formula & symmetry & case & functional & result & lab value \\
\hline
LaYAl2O6 & I-42m & biaxial ε_∥ = +1%, (100) plane & r2SCAN+D3(BJ) & effective mass of electrons 0.63 m_0 & - \\
Co & Im-3m & - & PBEsol & D(E) averaged from about 0.2 eV below to about 0.2 eV above E_F 1.480 states/eV per atom; average Fermi velocity 3.204 10⁵ m/s; spin polarization near E_F -79.84 %; maximum site-projected spin moment 1.750 Bohr magnetons & Co (Im-3m): ordered moment 1.7 μB (film, for Co) \\